Simulation summary

When a 2D slab of monoclinic HfSn₂Se₆ (hafnium tin selenide) (space group C2/m, #12) (1 layer) is calculated with HSE06@PBE, the calculated minimum direct band gap is 1.546 eV. We ran MS2 on the (010) facet of orthorhombic ordered Hf₀.₅Ti₀.₅Ge (space group Amm2, #38) (7.6 Å film) (remark: doubtful: it includes the strain energy of another functional's geometry) and found that its specific surface energy is 1.87 J/m^2. When Ga substituting for Be in α-quartz BeF2 (space group P3121) (1 in 9) is calculated with DFT-r2SCAN, the energy of substitution is 4.63 eV. We ran DFT (LDA) on TiSiGe (space group C2/m) and found that its DOS near EF (about ±0.4 eV) is 0.328 states/eV per atom. We ran PET-OMAD-S (machine-learned potential) on the Sc_Ti defect in orthorhombic TiTaSi₄ (titanium tantalum silicide) (space group F222, #22) (1 in 6) and found that its energy of substitution is 0.68 eV. When the (11-20) surface of wurtzite SiGe (space group P63mc) (7.9 Å film, hydrogen-capped) is calculated with HSE06@PBE, the calculated minimum direct band gap is 2.720 eV. We ran DFT-PBEsol on the neutral V_Te defect (next to 4 In and 2 Li) in tetragonal lithium indium telluride (space group P4/mmm, #123) (32-atom cell, from the pure elements) and found that its formation energy is 0.79 eV. When the neutral V_Sb defect in stibiocolumbite (SbNbO₄) (48-atom cell, from the pure elements) is calculated with DFT-PBEsol, the formation energy is 5.38 eV. When LiBi (space group P4/mmm) is calculated with DFT-PBEsol, the DOS near EF (about ±0.4 eV) is 0.326 states/eV per atom. We ran DFT-r2SCAN on cubic intermetallic Sc₄AlCu₃ (space group Im-3m, #229) and found that its DOS near EF (about ±0.4 eV) is 0.685 states/eV per atom and its ΔE_mix vs. Pm-3m ScCu and Pm-3m ScAl is 20.03 meV/atom. We ran revPBE on the (11-20) facet of trigonal Sn₂GeSeTe₂ (space group P3m1, #156) (4.3 Å film) (remark: doubtful: it includes the strain energy of another functional's geometry) and found that its specific surface energy is 0.05 J/m^2. When monoclinic ordered W₀.₇₅Mo₀.₂₅SSe (space group Pm, #6) is calculated with DFT-r2SCAN (remark: doubtful: it includes the strain energy of another functional's geometry), the heat of formation is -0.80 eV/atom. We ran HSE06@PBE on the (010) facet of orthorhombic sodium bismuth sulfide (space group Fdd2, #43) (8.7 Å film) and found that its calculated minimum direct band gap is 1.319 eV. As measured, NaBiS2 (alloy, Fm-3m) has a band gap of 1.4 eV (nanostructure, optical absorption). We ran DFT-r2SCAN on the Bi_Sn defect (next to 4 Ge) in trigonal ordered Sn₀.₅Ge₀.₂₅Si₀.₂₅ (space group P3m1, #156) (1 in 16) and found that its DOS near EF (about ±0.4 eV) is 0.170 states/eV per atom. We ran DFT-PBEsol on a (0001) thin film of intermetallic Ag₂In₃ (about 12 Å thick) and found that its electron work function is 4.16 eV. When a 2D slab of monoclinic HfPtSe₄ (hafnium platinum selenide) (space group C2/m, #12) (2 layers) is calculated with DFT (LDA), the valence band maximum below the vacuum level is 5.52 eV.